Calculated properties

BaCaBiBr [R-3m] by DFT-PBEsol => static k value 11.4
AgF<sub>2</sub> [Cmce], under biaxial strain of +1.5% in the (010) plane by r2SCAN+D3(BJ) => largest Ag–ligand distance in the first coordination shell 2.088 Å, out-of-plane strain normal to (010) -1.214 %
ferrocene (C<sub>10</sub>H<sub>10</sub>Fe) [P2<sub>1</sub>/c], under 1 GPa by r2SCAN+D3(BJ) => lattice constant a 5.526 Å, lattice parameter b 7.863 Å, lattice parameter c 9.637 Å, density 1.784 g/cm³, avg. NN distance r<sub>NN</sub> 1.123 Å, distance from iron to the closest atom in its first coordination shell 2.026 Å
AuSi<sub>4</sub>P<sub>2</sub> [C2/m] by SG4 => electronic DOS in a window of about ±0.2 eV centered on the Fermi energy 0.292 states/eV per atom
Ca<sub>2</sub>IrBiO<sub>6</sub> [R-3] by hybrid DFT (HSE06) (remark: doubtful: the run may have ended in a false, metastable or unconverged electronic or spin state) => formation energy -1.65 eV/atom
Sn8Bi2AsP3 [Pm] by hybrid DFT (HSE06) => electronic DOS in a window of about ±0.4 eV centered on the Fermi energy 0.315 states/eV per atom
LaAlSi2 [P-3m1] by DFT-PBEsol => volume 21.1 Å^3/atom [experiment: volume 21.80 Å³/atom (diffraction)]
2Ha-TaSe<sub>2</sub> by HISS+SOC => electronic DOS in a window of about ±0.2 eV centered on the Fermi energy 0.451 states/eV per atom